First-principles data

1. F5 Pa1 (#125): HSE06 hybrid DFT calculated band gap 5.36 eV
2. Na1 Ni1 O2 (#122): r2SCAN+U calculated band gap 1.99 eV
3. Ba2ThS6 (P42/nmc): HSE06 hybrid DFT calculated band gap 2.28 eV; vs experiment: band gap 2.46 eV (optical measurement)
4. F4 O1 Ru1 Sr1 (#15): r2SCAN meta-GGA calculated band gap 0.90 eV
5. Ca1 O4 Sr1 Ti1 (#63): HSE06 hybrid DFT calculated band gap 5.53 eV
6. Ag1 La1 O2 (#166): an optimally tuned hybrid with spin-orbit coupling calculated band gap 4.69 eV
7. Au1 Ba3 Fe1 O4 (#140): r2SCAN meta-GGA calculated band gap 1.69 eV
8. Cl3 Fe1 (#167): r2SCAN+U+rVV10 calculated band gap 1.86 eV
9. F6 Hf1 Pb1 (#67): HSE06 hybrid DFT calculated band gap 6.64 eV
10. S2 Sr1 (#140): HSE06 hybrid DFT calculated band gap 2.34 eV; vs experiment: S2 Sr1 (C2/c): band gap 2.47 eV (nanostructure, diffuse reflectance)
11. α-NaFeO2-type SrHfN2 (R-3m): HSE06 hybrid DFT calculated band gap 1.18 eV
12. WC-type ZrS: DFT (PBE) calculated band gap 0.00 eV; vs experiment: ZrS (NaCl type, Fm-3m): band gap 0 eV (a metal, no gap)
13. As2 F9 K3 (#155): HSE06 hybrid DFT calculated band gap 6.24 eV
14. Re3S2Br5 (R3): HSE06 hybrid DFT calculated band gap 2.87 eV
15. Lu1 Mn2 Te5 (#129): r2SCAN meta-GGA calculated band gap 0.00 eV
16. Ba2 Ga2 In4 S11 (#1): r2SCAN+rVV10 calculated band gap 2.31 eV